Calculations on Ga2In2SSe3 (P3m1) (+4.5% biaxial strain in the (0001) plane) with HSE06@PBE (remark: doubtful: the step to a band edge, which was taken from another method's bands, may not hold here) yield a calculated energy gap of 0.00 eV. Calculations on phenacite-type Ge3N4 (started as P63) with PBEsol yield a calculated energy gap of 1.84 eV. With GW (G0W0 from PBE), we obtain for wurtzite GaAs a calculated energy gap of 1.27 eV. In the lab, GaAs (F-43m) shows a band gap of 1.42 eV (298 K, direct). Calculations on SrBa3Te4 (Pm-3m) (+2% uniaxial strain along [110], other dimensions held) with HSE06@PBE yield a calculated energy gap of 2.20 eV. With PBE, we obtain for SnMg2GeO6 (R3) a calculated energy gap of 2.38 eV. With LDA, we obtain for beta-Si3N4 (+4.5% shear strain between [1-100] and [11-20]) a calculated energy gap of 3.97 eV. When unstrained Si3N4 (Fd-3m) is measured, the band gap is 5.05 eV. With PBE, we obtain for V2GdLaO6 (P4/mmm) (remark: not the ground state) a calculated energy gap of 0.00 eV. With LDA, we obtain for Cs2CrCl4 (I4/mmm) a calculated energy gap of 0.00 eV. With PBE, we obtain for a two-dimensional crystal of YGdBr6 (+0.5% biaxial strain in its plane) a calculated energy gap of 2.34 eV. With HSE06, we obtain for HfTi3O8 (C2/m) (-1.5% uniaxial strain along [001]) a calculated energy gap of 3.42 eV. With r²SCAN+rVV10, we obtain for a two-dimensional crystal of W2NbS6 (-1% biaxial strain in its plane) a calculated energy gap of 0.00 eV. With PBEsol, we obtain for ScBP2 (P-3m1) a calculated energy gap of 0.00 eV. With HSE06, we obtain for InBNP (P3m1) (at 5 GPa) a calculated energy gap of 0.73 eV. Calculations on AlGa5N6 (P3m1) with rSCAN yield a calculated energy gap of 2.78 eV. Calculations on a two-dimensional crystal of BiSbS3 with PBEsol yield a calculated energy gap of 0.80 eV. With HSE06, we obtain for Sn5SSeTe3 (I4mm) (on the lattice of Pb5SSeTe3) a calculated energy gap of 0.49 eV. Calculations on LuLaO3 (I4/mcm) with PBE (remark: doubtful) yield a calculated energy gap of 2.44 eV. Measurements on LuLaO3 (perovskite, Pnma) find an optical gap of 5.6 eV. With HSE06, we obtain for CuNaSe (P4/nmm) (-1% uniaxial strain along [110]) a calculated energy gap of 1.26 eV. With LDA, we obtain for Pd2MnPt3Ni2 (Cmmm) a calculated energy gap of 0.00 eV. Calculations on B3P2Sb (Cmc21) (on the lattice of B3P2As) with PBEsol (remark: doubtful: the gap is so narrow that the bands may be crossed or inverted) yield a calculated energy gap of 0.08 eV. With LDA, we obtain for SiO2 (Pccn) (+3% biaxial strain in the (100) plane) a calculated energy gap of 5.27 eV. Experiment gives unstrained SiO2 (quartz, P3121) a band gap of 9.0 eV (approximate). Calculations on cubic perovskite HfSrO3 (-0.8% uniaxial strain along [110]) with HSE06@PBE yield a calculated energy gap of 5.46 eV. Experimentally, unstrained HfSrO3 (cubic perovskite, Pm-3m) has a band gap of 6.1 eV. With HSE06@PBE, we obtain for KRbAs2F12 (P-1) a calculated energy gap of 7.78 eV. With GLLB-SC, we obtain for Be4Se3S (P-43m) a calculated energy gap of 4.21 eV. With PBE, we obtain for ZnIn2Se4 (Fd-3m) (on the lattice of ZnIn2S4) a calculated energy gap of 1.01 eV. Experiment gives unstrained ZnIn2Se4 (thiogallate, I-4) a band gap of 1.74 eV (300 K, indirect, optical). Calculations on Se (P3121) with r²SCAN+rVV10 yield a calculated energy gap of 0.62 eV. When it is measured, the band gap is 1.85 eV. With LDA, we obtain for HFeS2 (Cmcm) (at 9 GPa) (remark: doubtful) a calculated energy gap of 0.00 eV. Calculations on a sheet of WSSe (+1% uniaxial strain along a shortest lattice vector) with HSE06@PBE yield a calculated energy gap of 2.09 eV. Calculations on Rh6GeSi (P4/mmm) with r²SCAN+rVV10 yield a calculated energy gap of 0.00 eV. With PBE, we obtain for GaIn5P5Sb (P3m1) (on the lattice of In5GaAs5Sb) a calculated energy gap of 0.00 eV. Calculations on SnCdCu2O4 (C2/m) (-0.75% biaxial strain in the (001) plane) with HSEsol yield a calculated energy gap of 1.46 eV. Calculations on Ta2O5 (Pmmn) (-1.5% uniaxial strain along [010]) with HSE06@PBE yield a calculated energy gap of 4.13 eV. As measured, unstrained Ta2O5 (phase not stated) has a band gap of 4.2 eV (300 K).